In the lab, unstrained MgS (Fm-3m) shows a volume of 17.61 Å³/atom (diffraction). According to GGA-PBEsol, wurtzite MgS (P63mc) (-1.6% biaxial strain in the (0001) plane) has a volume per atom of 22.2 A^3/atom.
At the rSCAN level, a sheet of BiSbTe3 (+1.5% biaxial strain in its plane) shows an ionization potential (IP) of 5.43 eV.
At the GGA-PBEsol level, TlSe-type KInS2 (I4/mcm, #140) (on the lattice of TlInS2) shows a reciprocal of the direction-averaged inverse hole effective mass of 0.980 m₀.
At the r2SCAN+rVV10 level, orthorhombic MgZnO2 (magnesium zinc oxide) (Imma, #74) (remark: doubtful: it includes the strain energy of another functional's geometry) shows an energy relative to the ordered R-3m structure of -1.062 meV atom⁻¹.
At the SevenNet-0 (machine-learned potential) level, LaY4As5 (R-3m) shows a C44 of 43.10 GPa.
At the GGA-PBEsol level, orthorhombic intermetallic Ti2WAl5 (Pmm2, #25) (+2% biaxial strain in the (001) plane, other dimensions held) shows a D(E) averaged from about 0.2 eV below to about 0.2 eV above EF of 0.583 states/eV per atom, an E_strain of 9.938 meV atom⁻¹ and an average in-plane stress (tensile positive) of 5.146 GPa.
At the GW (G₀W₀@PBE) level, rhombohedral Ge1 Si1 (R-3m, #166) shows a calculated lowest direct bandgap of 1.218 eV.
According to GGA-PBEsol, tetragonal La2ScAlO6 (lanthanum scandium aluminum oxide) (P4/mmm, #123) (at 3 GPa) has a volume per atom of 11.7 A^3/atom.
Measurements on Sc (P63/mmc) find a Debye temperature of 360 K (hcp). According to GGA-PBEsol, alpha-scandium has a Debye temperature (elastic) of 380.3 K.
Experimentally, TaSe2 (P-3m1) has a density of 8.569 g/cm³ (1T) and a = 3.477, c = 6.272 Å (1T). According to PBE+D3(BJ), 1T-tantalum diselenide has a volumetric mass density of 8.924 g/cm³, an avg. NN distance rNN of 2.596 Å, an a-axis length of 3.442 Å, a c lattice constant of 6.147 Å and an average nearest-neighbor distance at the 6-coordinate Ta site of 2.596 Å.
At the GGA-PBEsol level, a sheet of MoSSe (+1% biaxial strain in its plane) shows an ionization potential (IP) of 5.66 eV.
At the GGA-PBE level, rhombohedral Al2 N1 P1 (R3m, #160) (-2.25% uniaxial strain along [0001]) (remark: without LO-TO splitting) shows a highest Γ-point phonon frequency of 656 cm-1.